Computed values

[vdW-DF3-opt2] pyrochlore O7Ti2Y2: volume per atom = 12 Å3/atom; vs observed: volume = 11.70 Å³/atom (293 K, diffraction)
[HSE06+D3] B1 NZr: E_f = -2.0 eV atom⁻¹; vs observed: formation enthalpy = -87 kcal/mol (298 K)
[r2SCAN0] cubic Hf3N4 (I-43d): calculated minimum direct band gap = 2.90 eV; vs observed: band gap = 1.8 eV (cubic (c-Hf3N4))
[LAK] ilmenite-type CoO3Ti (remark: without LO-TO splitting): highest optical phonon frequency at Γ = 680 cm^-1; vs observed: highest zone-centre phonon = 693 cm⁻¹ (ilmenite, single crystal, 300 K, polarized Raman scattering)
[optB86b-vdW] 1T-PtS2 (P-3m1): lattice parameter a = 3.584 Å, length of lattice vector c = 4.929 Å; vs observed: a = 3.543, c = 5.039 Å (Cd(OH)2 type, 293 K, X-ray powder diffraction)
[PBE+U] Ba2O18Te3V4 (C2/c): calculated bandgap = 2.9 eV
[evGW0] olivine-type Cd2GeO4 (Pnma), on the r2SCAN structure: calculated bandgap = 3.5 eV; vs observed: optical gap = 3.15 eV (taken as an indirect transition, at an unstated temperature, from photoelectrolysis spectra)
[HSE06, corrected for spin-orbit coupling] cubic Laves phase PrPt2: E_f = -1.1 eV atom⁻¹
[HSE06 hybrid DFT] hcp Ho (P63/mmc) (remark: 4f moments left out): net spin moment = 0.7 Bohr magnetons per atom; vs observed: saturation moment per atom = 10.34 μB (hcp, 0 K)
[PBE0] Ag2I4MoO14 (C2/c), on the r2SCAN structure: calculated minimum direct band gap = 4.09 eV
[an optimally tuned hybrid with spin-orbit coupling] Ba3Bi2O9Te (P-3c1), on the r2SCAN structure: calculated minimum direct band gap = 2.83 eV
[HSE06+D3] Bi4Pb7Se13 (C2/m): E_f = -0.5 eV atom⁻¹
[AM05] zircon-type LuO4V (I4_1/amd) (remark: without LO-TO splitting): highest optical phonon frequency at Γ = 902 cm^-1; vs observed: highest zone-centre phonon = 900 cm⁻¹ (single crystal, polarized micro-Raman spectroscopy)
[rVV10] demicheleite-(Br) (BiSBr) (Pnma): calculated minimum direct band gap = 1.82 eV; vs observed: BiSBr (Pnma): smallest direct gap = 2.03 eV (film, photothermal deflection spectroscopy)
[vdW-DF3-opt2] Al2Ca3O12Si3 garnet: volume per atom = 10 Å3/atom; vs observed: volume = 9.80 Å³/atom (293 K, diffraction)
[HSE06 hybrid DFT] delta3-MoN: E_f = -0.4 eV atom⁻¹; vs observed: MoN (phase not stated): formation enthalpy = -17 kcal/mol